With r²SCAN, we obtain for Cd3 S6 Te2 Zn5 (No. 156) (biaxial ε_∥ = +1.6%, (0001) plane) an E(ε) − E(0) of 4.198 meV per atom and a mean in-plane stress σ_∥ (positive = tensile) of 1.722 GPa.
With AM05, we obtain for intermetallic Rh2Al3 (No. 164) a density of states within about 0.2 eV of the Fermi energy of 0.577 states/eV per atom.
With MACE-MPA-0+D3(BJ) (machine-learned potential), we obtain for C12H10Cl2CdN2O4 (No. 2) (remark: doubtful: it relaxed to a cell whose proportions differ from the given one's by over 8%) a volume of 11.5 Å³ per atom.
With r²SCAN, we obtain for intermetallic TiCo2Sn (No. 123) (biaxial ε_∥ = +0.5%, (001) plane) a lowest zone-center optical phonon frequency (negative if imaginary) of 133.3 cm^-1.
With r²SCAN, we obtain for β-Nb2C (pressurized to 3 GPa) a volume of 13.9 Å³ per atom.
With MACE-MPA-0 (machine-learned potential), we obtain for palladium scandium telluride (Pd2ScTe3) (No. 164) an E_f of -0.55 eV atom⁻¹.
Calculations on tantalum tungsten nitride (Ta2WN3) (No. 143) with DFT-LDA yield a density of states within about 0.4 eV of the Fermi energy of 0.441 states/eV per atom.
Calculations on Xe (No. 225) (pressurized to 4 GPa) with TASK yield a hole effective mass m_h* harmonically averaged over directions of 0.937 m₀.
Calculations on Pt2AuAl (P4/mmm) with HSE (remark: doubtful) yield an average Fermi velocity of 13.45 10⁵ m/s.
With r²SCAN, we obtain for intermetallic Fe4CoPdMn2 (No. 139) a net magnetic moment μ of 2.39 Bohr magnetons per atom.
Experiment gives CsGdS2 (R-3m) a volume of 29.41 Å³/atom (293 K, diffraction). With HSE, we obtain for CsGdS2 (R-3m) a volume of 29.9 Å³ per atom.
Calculations on Se1 Si1 Ta2 Te1 (No. 156) (+2% uniaxial strain parallel to [1-100]) with HSE06+D3(BJ) yield a density of states within about 0.2 eV of the Fermi energy of 0.198 states/eV per atom.
Calculations on As1 Au1 Se2 Y4 (No. 10) (+0.8% uniaxial strain parallel to [010]) with GGA-PBEsol yield a density of states within about 0.2 eV of the Fermi energy of 0.517 states/eV per atom, an E(ε) − E(0) of 0.345 meV per atom and a uniaxial stress σ (positive in tension) of 0.653 GPa.
Calculations on SrAg2Ga3 (P6/mmm) with HSE yield a density of states within about 0.2 eV of the Fermi energy of 0.224 states/eV per atom.
With GGA-PBEsol, we obtain for intermetallic CaLaGa4 (No. 216) a K_0 of 65 GPa.
With DFT-LDA, we obtain for hafnium titanium selenide (HfTiSe4) (No. 12) (remark: doubtful: it includes the strain energy of another functional's geometry) an E_f of -1.21 eV atom⁻¹.
Calculations on MgLa2SiSe6 (R-3) with GAM yield a m_e* of 0.46 m₀.
With HSE, we obtain for magnesium mercury zinc sulfide (MgHgZn2S4) (No. 121) an E_f of -0.90 eV atom⁻¹.
With HISS, we obtain for intermetallic Fe4Pt3Mn (No. 47) a calculated VBM–CBM gap of 0.00 eV.
With M06-SX, we obtain for C12H4F4Cl2O2 (No. 2) (pressurized to 1 GPa) a calculated minimum direct band gap of 2.788 eV.
Calculations on cesium rubidium copper antimonide (Cs4RbCuSb2) (No. 166) (+1% uniaxial strain parallel to [1-100]) with DFT-LDA (remark: doubtful: the gap is so narrow that the bands may be inverted) yield a hole effective mass m_h* harmonically averaged over directions of 0.844 m₀.
Calculations on barium calcium magnesium arsenide (BaCaMg4As4) (No. 65) with CAM-B3LYP yield a threshold energy for strong absorption (10 per micrometer) of 4.558 eV, a power reflection coefficient at 589 nm of 20.10 %, a RI at 589 nm of 2.626, an optical extinction coefficient at a wavelength of 589 nm of 0.000, a RI at 193 nm of 3.028 and an optical extinction coefficient at a wavelength of 193 nm of 2.314.
With HSE, we obtain for strontium uranium lead oxide (Sr2UPbO6) (No. 225) a calculated VBM–CBM gap of 2.32 eV.
Calculations on Be1 Cd2 Hg1 Mg2 S6 (No. 6) with GGA-PBEsol yield an E_f of -0.84 eV atom⁻¹.